Computed values

We ran r²SCAN+rVV10 on Ta₃TeBr₄Cl₃ (space group P3m1) and found that its volume per atom is 26 A^3/atom.
When Sr8MgMn6O20 (space group P1) is calculated with r²SCAN+U, the volume per atom is 13 A^3/atom.
We ran r²SCAN+rVV10 on Sr4N2I (space group R-3m) and found that its volume per atom is 28 A^3/atom.
We ran DFT (r2SCAN) on Sc₂Rh₃In (space group P-3m1) and found that its volume per atom is 16 A^3/atom.
We ran r²SCAN+rVV10 on C₁₃H₁₃F₂NO₅ (space group P-1) and found that its volume per atom is 9 A^3/atom.
We ran DFT (r2SCAN) on Ca₂Ir₂Sn₂B (space group C2/m) and found that its volume per atom is 21 A^3/atom.
When NaMnAlF₆ (space group P-31c) is calculated with r²SCAN+U, the volume per atom is 12 A^3/atom.
When HgUCl4 (space group C2/c) is calculated with r²SCAN+rVV10, the volume per atom is 33 A^3/atom.
We ran DFT (r2SCAN) on K3Na2ZnF9 (space group P-3m1) and found that its volume per atom is 15 A^3/atom.
We ran DFT (r2SCAN) on Nb₄Cr₂Ga₃C₃ (space group C2/c) and found that its volume per atom is 14 A^3/atom.
We ran DFT (r2SCAN) on CoNi₅Ir₂ (space group Pbam) and found that its volume per atom is 12 A^3/atom.
We ran r²SCAN+rVV10 on C₄H₄N₈O₂ (space group P2₁/c) and found that its volume per atom is 10 A^3/atom. Experimentally, C4H4N8O2 (P21/c) has a volume of 10.03 Å³/atom (153 K, diffraction).
When Bi₃SBr₇ (space group P3m1) is calculated with r²SCAN+rVV10, the volume per atom is 33 A^3/atom.
When SrRh2Zn9 (space group I41/amd) is calculated with DFT (r2SCAN), the volume per atom is 16 A^3/atom.
When C₁₃H₁₃F₃O₃S (space group Cc) is calculated with r²SCAN+rVV10, the volume per atom is 10 A^3/atom.
We ran r²SCAN+rVV10 on CaInP (space group P4/nmm) and found that its volume per atom is 25 A^3/atom.
We ran DFT (r2SCAN) on Ag2Mn3S6 (space group C2/m) and found that its volume per atom is 19 A^3/atom.
We ran DFT (r2SCAN) on MnRhPt₆ (space group P4/mmm) and found that its volume per atom is 15 A^3/atom.
We ran DFT (r2SCAN) on CeHo2TmN4 (space group P2/m) and found that its volume per atom is 15 A^3/atom.
We ran r²SCAN+rVV10 on CsNaMgI4 (space group P21/m) and found that its volume per atom is 42 A^3/atom.
We ran DFT (r2SCAN) on Mg₃PdCu₂ (space group P-3m1) and found that its volume per atom is 15 A^3/atom.
We ran DFT (r2SCAN) on PbPdIrO₆ (space group P-31c) and found that its volume per atom is 13 A^3/atom.
We ran r²SCAN+rVV10 on FrAlSe₂ (space group C2/c) and found that its volume per atom is 34 A^3/atom.
We ran DFT (r2SCAN) on MnRu₂ (space group Cm) and found that its volume per atom is 13 A^3/atom.
When Ba₅Cr₃O₁₃ (space group P2₁) is calculated with r²SCAN+U, the volume per atom is 18 A^3/atom.
We ran DFT (r2SCAN) on Rb3Li2F5 (space group I4/mmm) and found that its volume per atom is 16 A^3/atom.
When BaAu₂GaSn (space group I-4m2) is calculated with DFT (r2SCAN), the volume per atom is 25 A^3/atom.
When Rb₂Tl₃NpO₆ (space group C2/m) is calculated with DFT (r2SCAN), the volume per atom is 21 A^3/atom.
We ran DFT (r2SCAN) on Zr2Pt2Zn3 (space group C2/m) and found that its volume per atom is 17 A^3/atom.
We ran r²SCAN+rVV10 on C₁₁H₁₆N₂O₂S (space group P-1) and found that its volume per atom is 8 A^3/atom.
When VNi₂P₂ (space group P-3m1) is calculated with DFT (r2SCAN), the volume per atom is 13 A^3/atom.
When Gd₂Be₂GeSi (space group P-6m2) is calculated with DFT (r2SCAN), the volume per atom is 18 A^3/atom.